Computed values

Within PET-OMAD-S (machine-learned potential), LaRh2Si2 (I4/mmm) is found to have a Hill-averaged shear modulus GH of 75.07 GPa, a VRH-averaged elastic modulus E of 189.2 GPa, an elastic stiffness constant C11 of 224.2 GPa, an elastic stiffness constant C12 of 113.0 GPa, an elastic stiffness constant C13 of 90.18 GPa and an elastic stiffness constant C33 of 167.4 GPa.
Within GGA-PBEsol, InAl2N3 (P3m1) (-3% biaxial strain in the (0001) plane) is found to have a Hill-averaged shear modulus GH of 85.07 GPa, a VRH-averaged elastic modulus E of 224.3 GPa, an elastic stiffness constant C11 of 352.5 GPa, an elastic stiffness constant C12 of 144.3 GPa and an elastic stiffness constant C13 of 106.0 GPa.
rock-salt potassium fluoride was studied in DFT-LDA, where its Hill-averaged shear modulus GH equals 21.27 GPa, its VRH-averaged elastic modulus E equals 55.03 GPa, its elastic stiffness constant C11 equals 98.51 GPa, its elastic stiffness constant C12 equals 17.40 GPa and its elastic stiffness constant C44 equals 13.39 GPa. Measurements on it find a shear modulus of 16 GPa, a Young's modulus of 41 GPa, a C11 of 65 GPa (cubic, single crystal, 298 K), a C12 of 14.6 GPa (NaCl type, single crystal, 298 K) and a C44 of 12.73 GPa (single crystal, 200 K).
GaBAs2 (R3m) was studied in GGA-PBEsol, where its Hill-averaged shear modulus GH equals 64.73 GPa, its VRH-averaged elastic modulus E equals 157.5 GPa, its elastic stiffness constant C11 equals 175.3 GPa, its elastic stiffness constant C12 equals 45.37 GPa and its elastic stiffness constant C13 equals 42.58 GPa.
rock-salt NaF (Fm-3m) (at 4.5 GPa) was studied in GGA-PBEsol, where its Hill-averaged shear modulus GH equals 38.01 GPa, its VRH-averaged elastic modulus E equals 96.58 GPa, its elastic stiffness constant C11 equals 153.0 GPa, its elastic stiffness constant C12 equals 28.60 GPa and its elastic stiffness constant C44 equals 27.03 GPa. Experiment gives NaF (Fm-3m) at ambient pressure a shear modulus of 31 GPa (polycrystal, 298 K), a Young's modulus of 76 GPa, a C12 of 22.9 GPa (4.2 K) and a C44 of 28.1 GPa (295 K). Experiment gives NaF (cubic, Fm-3m) at ambient pressure a C11 of 97 GPa (single crystal, 298 K).
TiSiC2 (R3m) was studied in PET-OMat-S (machine-learned potential), where its Hill-averaged shear modulus GH equals 66.56 GPa, its VRH-averaged elastic modulus E equals 176.9 GPa, its elastic stiffness constant C11 equals 315.5 GPa, its elastic stiffness constant C12 equals 99.16 GPa, its elastic stiffness constant C13 equals 92.90 GPa and its elastic stiffness constant C33 equals 347.7 GPa.
Within PET-OMAD-S (machine-learned potential), Zn4SO3 (P-43m) is found to have a Hill-averaged shear modulus GH of 32.83 GPa, a VRH-averaged elastic modulus E of 90.23 GPa, a maximum zone-centre phonon frequency ω_max of the modelled cell of 466.3 cm⁻¹, a mixing energy relative to ZnS and ZnO in the F-43m structure of 70.35 meV/atom, a Hill-averaged Poisson ratio of 0.374 and a speed of sound (longitudinal, polycrystalline) of 5.554 km s⁻¹.
Within GGA-PBEsol, ordered Sn0.5Ge0.25Si0.25 (P-4m2) is found to have a Hill-averaged shear modulus GH of 33.11 GPa, a VRH-averaged elastic modulus E of 82.97 GPa, an elastic stiffness constant C11 of 104.0 GPa, an elastic stiffness constant C12 of 24.63 GPa, an elastic stiffness constant C13 of 39.78 GPa and an elastic stiffness constant C33 of 87.46 GPa.
Within GGA-PBEsol, antifluorite Rb2Se (Fm-3m) is found to have a Hill-averaged shear modulus GH of 7.03 GPa, a VRH-averaged elastic modulus E of 18.32 GPa, an elastic stiffness constant C11 of 26.74 GPa, an elastic stiffness constant C12 of 9.80 GPa and an elastic stiffness constant C44 of 6.21 GPa.
L12 Pd3Ti was studied in PET-OMAD-S (machine-learned potential), where its Hill-averaged shear modulus GH equals 96.68 GPa, its VRH-averaged elastic modulus E equals 247.7 GPa, its elastic stiffness constant C11 equals 285.6 GPa, its elastic stiffness constant C12 equals 140.2 GPa, its elastic stiffness constant C44 equals 117.0 GPa and its Hill-averaged Poisson ratio equals 0.281.
Within PET-OMAD-S (machine-learned potential), famatinite-type In0.25Ga0.75P is found to have a Hill-averaged shear modulus GH of 38.73 GPa, a VRH-averaged elastic modulus E of 99.09 GPa, an elastic stiffness constant C11 of 108.6 GPa, an elastic stiffness constant C12 of 58.16 GPa, an elastic stiffness constant C13 of 57.51 GPa and an elastic stiffness constant C33 of 109.8 GPa.
ordered Hf0.5Ti0.5Si2 (F222) was studied in PET-OMat-S (machine-learned potential), where its Hill-averaged shear modulus GH equals 90.94 GPa, its VRH-averaged elastic modulus E equals 222.5 GPa, its Hill-averaged Poisson ratio equals 0.223, its speed of sound (longitudinal, polycrystalline) equals 6.447 km s⁻¹, its transverse wave speed cT in a polycrystalline solid equals 3.849 km s⁻¹ and its Debye temperature from elastic constants equals 511.2 K.
calcite lutetium borate (R-3c) was studied in PET-OMAD-S (machine-learned potential), where its Hill-averaged shear modulus GH equals 30.98 GPa, its VRH-averaged elastic modulus E equals 84.99 GPa, its elastic stiffness constant C11 equals 183.7 GPa, its elastic stiffness constant C12 equals 90.84 GPa, its elastic stiffness constant C13 equals 88.26 GPa and its elastic stiffness constant C33 equals 118.7 GPa.
Within PET-OMAD-S (machine-learned potential), WSiC2 (P-4m2) is found to have a Hill-averaged shear modulus GH of 23.55 GPa, a VRH-averaged elastic modulus E of 68.35 GPa, an elastic stiffness constant C11 of 347.1 GPa, an elastic stiffness constant C12 of 125.7 GPa, an elastic stiffness constant C13 of 201.1 GPa and an elastic stiffness constant C33 of 370.4 GPa.
Within PET-OMAD-S (machine-learned potential), K2Mg2SbP (Imma) is found to have a Hill-averaged shear modulus GH of 16.23 GPa, a VRH-averaged elastic modulus E of 39.80 GPa, a maximum zone-centre phonon frequency ω_max of the modelled cell of 313.1 cm⁻¹, a mixing energy relative to KMgSb and KMgP in the P4/nmm structure of 16 meV/atom, a Hill-averaged Poisson ratio of 0.226 and a speed of sound (longitudinal, polycrystalline) of 4.082 km s⁻¹.
α-cesium chloride was studied in GGA-PBEsol, where its Hill-averaged shear modulus GH equals 10.94 GPa, its VRH-averaged elastic modulus E equals 27.45 GPa, its elastic stiffness constant C11 equals 37.66 GPa, its elastic stiffness constant C12 equals 9.16 GPa and its elastic stiffness constant C44 equals 9.16 GPa. In the lab, CsCl (Pm-3m) shows a shear modulus of 10.14 GPa (CsCl type, 286 K, Hill average from single-crystal constants, ultrasonic pulse), a Young's modulus of 25 GPa (cubic, 293 K, polycrystal average from single-crystal data), a C11 of 36.44 GPa (single crystal, 298 K), a C12 of 9.2 GPa (single crystal, 293 K, ultrasonic) and a C44 of 8.17 GPa (CsCl type, single crystal, 286 K, adiabatic).
Within GGA-PBE, rock-salt sodium bromide (Fm-3m) is found to have a Hill-averaged shear modulus GH of 11.27 GPa, a VRH-averaged elastic modulus E of 28.32 GPa, an elastic stiffness constant C11 of 38.57 GPa, an elastic stiffness constant C12 of 9.84 GPa and an elastic stiffness constant C44 of 9.57 GPa. When it is measured, the shear modulus is 11.6 GPa, the Young's modulus is 28 GPa (cubic, polycrystal, 293 K), the C11 is 38.7 GPa (rock-salt, single crystal, 293 K), the C12 is 9.9 GPa and the C44 is 9.9 GPa (295 K).
Within GGA-PBEsol, cadmium sulfide (P63/mmc) is found to have a Hill-averaged shear modulus GH of 15.97 GPa, a VRH-averaged elastic modulus E of 45.02 GPa, an energy relative to wurtzite of 129.7 meV/atom, a Hill-averaged Poisson ratio of 0.409 and a speed of sound (longitudinal, polycrystalline) of 4.174 km s⁻¹. Experimentally, CdS (P63mc) has a Young's modulus of 42 GPa and a longitudinal speed of sound of 4.25 km/s (single crystal, low temperature, resonant Brillouin scattering). Experimentally, CdS (hexagonal, P63mc) has a shear modulus of 15 GPa (polycrystal, 293 K) and a Poisson's ratio of 0.38 (293 K, polycrystal average from single-crystal data).
Within PET-OMAD-S (machine-learned potential), Mg2Si (Fm-3m) is found to have a Hill-averaged shear modulus GH of 40.96 GPa, a VRH-averaged elastic modulus E of 97.18 GPa, an elastic stiffness constant C11 of 107.3 GPa, an elastic stiffness constant C12 of 23.81 GPa, an elastic stiffness constant C44 of 40.43 GPa and a Hill-averaged Poisson ratio of 0.186. In the lab, it shows a shear modulus of 47.6 GPa (single crystal, isotropic average of measured single-crystal elastic constants), a Young's modulus of 117.7 GPa, a C11 of 121 GPa (300 K), a C12 of 22 GPa, a C44 of 46.4 GPa (single crystal, 298 K, adiabatic) and a Poisson's ratio of 0.18.
fluorite cadmium fluoride (Fm-3m) (on the lattice of HgF2) was studied in PET-OMAD-S (machine-learned potential), where its Hill-averaged shear modulus GH equals 16.20 GPa, its VRH-averaged elastic modulus E equals 45.16 GPa, its elastic stiffness constant C11 equals 134.8 GPa, its elastic stiffness constant C12 equals 39.01 GPa, its elastic stiffness constant C44 equals 6.20 GPa and its Hill-averaged Poisson ratio equals 0.394. As measured, unstrained CdF2 (Fm-3m) has a shear modulus of 33 GPa and a C12 of 66.7 GPa. As measured, unstrained CdF2 (cubic, Fm-3m) has a C11 of 184 GPa. As measured, unstrained CdF2 (fluorite, Fm-3m) has a C44 of 21.75 GPa (single crystal, 300 K, ultrasonic) and a Poisson's ratio of 0.358 (295 K, Hill average of single-crystal constants, ultrasonic pulse).
Within PET-OMAD-S (machine-learned potential), YSc3Sb4 (Pm-3m) is found to have a Hill-averaged shear modulus GH of 35.31 GPa, a VRH-averaged elastic modulus E of 90.40 GPa, a maximum zone-centre phonon frequency ω_max of the modelled cell of 207.5 cm⁻¹, a mixing energy relative to YSb and ScSb in the Fm-3m structure of 27.74 meV/atom, a Hill-averaged Poisson ratio of 0.280 and a speed of sound (longitudinal, polycrystalline) of 4.481 km s⁻¹.
Within GGA-PBE, rock-salt sodium chloride is found to have a Hill-averaged shear modulus GH of 14.71 GPa, a VRH-averaged elastic modulus E of 36.81 GPa, an elastic stiffness constant C11 of 50.32 GPa, an elastic stiffness constant C12 of 11.89 GPa, an elastic stiffness constant C44 of 12.28 GPa and a Hill-averaged Poisson ratio of 0.252. Experiment gives it a shear modulus of 14.8 GPa, a Young's modulus of 40.1 GPa, a C11 of 48.7 GPa (cubic, single crystal, 298 K), a C12 of 13 GPa (single crystal, 300 K, adiabatic, ultrasonic), a C44 of 13 GPa (single crystal) and a Poisson's ratio of 0.253 (295 K, Voigt-Reuss-Hill average of measured elastic constants).
Within PET-MAD-S 1.6 (machine-learned potential), AuCu3-type YIn3 is found to have a Hill-averaged shear modulus GH of 26.77 GPa, a VRH-averaged elastic modulus E of 68.81 GPa, an elastic stiffness constant C11 of 81.29 GPa, an elastic stiffness constant C12 of 39.47 GPa, an elastic stiffness constant C44 of 31.58 GPa and a Hill-averaged Poisson ratio of 0.285.
cubic zinc sulfide was studied in GGA-PBEsol, where its Hill-averaged shear modulus GH equals 34.53 GPa, its VRH-averaged elastic modulus E equals 90.45 GPa, its elastic stiffness constant C11 equals 106.8 GPa, its elastic stiffness constant C12 equals 65.44 GPa, its elastic stiffness constant C44 equals 48.65 GPa and its Hill-averaged Poisson ratio equals 0.310. In experiments on it, the shear modulus is 31.8 GPa (β, polycrystal), the Young's modulus is 75 GPa (zincblende), the C11 is 98.1 GPa (zinc blende), the C12 is 65.34 GPa (cubic, single crystal, 298 K, constant E), the C44 is 44.6 GPa (cubic) and the Poisson's ratio is 0.31 (sphalerite).
Within GGA-PBEsol, HfSiC2 (P-4m2) is found to have a Hill-averaged shear modulus GH of 38.75 GPa, a VRH-averaged elastic modulus E of 108.3 GPa, an elastic stiffness constant C11 of 324.7 GPa, an elastic stiffness constant C12 of 62.77 GPa, an elastic stiffness constant C13 of 132.2 GPa and an elastic stiffness constant C33 of 280.8 GPa.
Within PET-OMAD-S (machine-learned potential), ordered Mg0.5Zn0.5O (R-3m) is found to have a Hill-averaged shear modulus GH of 87.14 GPa, a VRH-averaged elastic modulus E of 224.2 GPa, an elastic stiffness constant C11 of 318.8 GPa, an elastic stiffness constant C12 of 111.4 GPa, an elastic stiffness constant C13 of 97.40 GPa and an elastic stiffness constant C33 of 322.5 GPa.
Within GGA-PBEsol, Ga2AlN3 (I-4m2) (-1% biaxial strain in the (001) plane) is found to have a Hill-averaged shear modulus GH of 109.2 GPa, a VRH-averaged elastic modulus E of 277.4 GPa, an elastic stiffness constant C11 of 387.9 GPa, an elastic stiffness constant C12 of 58.22 GPa and an elastic stiffness constant C13 of 156.7 GPa.
Within GGA-PBEsol, D019 Ti3Ga (P63/mmc) is found to have a Hill-averaged shear modulus GH of 55.46 GPa, a VRH-averaged elastic modulus E of 145.3 GPa, an elastic stiffness constant C11 of 192.3 GPa, an elastic stiffness constant C12 of 109.2 GPa, an elastic stiffness constant C13 of 73.58 GPa and an elastic stiffness constant C33 of 250.6 GPa.
ScGaAl2N4 (P4mm) (+2% uniaxial strain along [001]) was studied in GGA-PBEsol, where its Hill-averaged shear modulus GH equals 163.7 GPa, its VRH-averaged elastic modulus E equals 392.7 GPa, its elastic stiffness constant C11 equals 502.8 GPa, its elastic stiffness constant C12 equals 46.46 GPa and its elastic stiffness constant C13 equals 143.1 GPa.
Within DFT-LDA, MgZnSSe (P3m1) is found to have a Hill-averaged shear modulus GH of 22.69 GPa, a VRH-averaged elastic modulus E of 60.96 GPa, an elastic stiffness constant C11 of 95.91 GPa, an elastic stiffness constant C12 of 49.82 GPa and an elastic stiffness constant C13 of 43.45 GPa.
GaB2P3 (P3m1) was studied in GGA-PBEsol, where its Hill-averaged shear modulus GH equals 84.58 GPa, its VRH-averaged elastic modulus E equals 206.5 GPa, its elastic stiffness constant C11 equals 224.9 GPa, its elastic stiffness constant C12 equals 55.45 GPa, its elastic stiffness constant C13 equals 62.37 GPa and its elastic stiffness constant C33 equals 312.1 GPa.
Within PET-OMAD-S (machine-learned potential), In2AlSb2As (I-4m2) is found to have a Hill-averaged shear modulus GH of 24.26 GPa, a VRH-averaged elastic modulus E of 62.38 GPa, an elastic stiffness constant C11 of 87.09 GPa, an elastic stiffness constant C12 of 20.81 GPa, an elastic stiffness constant C13 of 37.62 GPa and an elastic stiffness constant C33 of 70.50 GPa.